DFT results

| Formula | Symmetry | Case | Method | Result | measured |
|---|---|---|---|---|---|
| GeSi2 | I-4m2 | -3% biaxial strain in the (001) plane | r²SCAN | energy relative to the unstrained structure 21.73 meV/atom; average in-plane normal stress (+ tensile, − compressive) -5.715 GPa | - |
| tin mercury zinc sulfide (SnHg3ZnS5) | R3m | - | HSE | conduction-band effective mass 0.14 m₀ | - |
| B5N4As | Imm2 | - | DFT-LDA | density of states within about 0.2 eV of the Fermi energy 0.023 states/eV per atom | - |
| BaAsH | P2_1/m | - | HSE | average Ba-site bond length (3 nearest neighbors) 2.897 Å | - |
| intermetallic Zr2Ir | I4/mcm | - | PET-MAD-S 1.6 (machine-learned potential) | formation energy -0.73 eV per atom | - |
| Zn2PbSeTe2 | P3m1 | - | optB86b-vdW | density of states within about 0.2 eV of the Fermi energy 0.185 states/eV per atom | - |
| ordered Rb0.5Na0.5ZnAs | P-3m1 | in the unit cell of RbNaZn2P2 | vdW-DF | computed band gap 0.66 eV | - |
| tantalum selenide (Ta3Se) | Pm-3n | - | PET-OMat-S (machine-learned potential) | wavenumber of the lowest-lying optical phonon at the Brillouin zone centre (negative if imaginary) 62.41 cm^-1 | - |
| CaIn2SnO6 | R3 | - | SevenNet-l3i5 (machine-learned potential) | formation energy -1.89 eV per atom | - |
| iron zinc germanide (Fe2Zn2Ge) | P-3m1 | - | PET-OMat-S (machine-learned potential) | wavenumber of the lowest-lying optical phonon at the Brillouin zone centre (negative if imaginary) 55.26 cm^-1 | - |
| intermetallic Sc2RuIn | P4/mmm | at a pressure of 6 GPa | HSE | density of states within about 0.2 eV of the Fermi energy 0.227 states/eV per atom; mean Fermi velocity ⟨v_F⟩ 7.536 10⁵ m/s | - |
| GeS2 | I4/mcm | - | GGA-PBEsol | volume per atom 18.5 A^3/atom | GeS2 (I-42d): volume 22.88 Å³/atom (diffraction) |